First-principles data

* Cs₂Cu₂SnS₄ (Fddd): r2SCAN V/N 29.9 Å^3/atom
* Pt₃B₂ (R3̄c), nonmagnetic calculation: r2SCAN V/N 12.3 Å^3/atom
* IrReAs₂Te₂ (P2₁): r2SCAN+rVV10 V/N 20.3 Å^3/atom
* Ca₃Y₂Ti₃O₁₂ (Ia3̄d): r2SCAN V/N 13.6 Å^3/atom
* NaLaSnSe₄ (P2₁): r2SCAN V/N 31.4 Å^3/atom
* RbLiSO₄ (I4̄): HSE06 V/N 17.0 Å^3/atom [measured: RbLiSO4 (P21/c): volume 15.01 Å³/atom (diffraction)]
* Ca₂MgPt₂ (Immm): r2SCAN V/N 22.0 Å^3/atom
* Li₂CN₂ (I4/mmm): HSE06+D3 V/N 11.2 Å^3/atom [measured: volume 11.78 Å³/atom (diffraction)]
* Na3BO3 (P21/c): PBEsol V/N 12.0 Å^3/atom [measured: volume 12.18 Å³/atom (diffraction)]
* PaB₂ (P6/mmm): r2SCAN V/N 12.0 Å^3/atom
* RbBOF₂ (Cmc2₁): r2SCAN V/N 14.7 Å^3/atom
* Hg₃I (Fdd2): r2SCAN+rVV10 V/N 31.2 Å^3/atom
* CaMg₄Pd (Cmcm): r2SCAN V/N 22.7 Å^3/atom
* SrCdIn (Pnma): r2SCAN V/N 29.2 Å^3/atom
* LiAu3Te2 (R-3m): r2SCAN+rVV10 V/N 28.0 Å^3/atom
* PbBrF (R3̄m): r2SCAN+rVV10 V/N 25.8 Å^3/atom [measured: PbBrF (P4/nmm): volume 22.10 Å³/atom (diffraction)]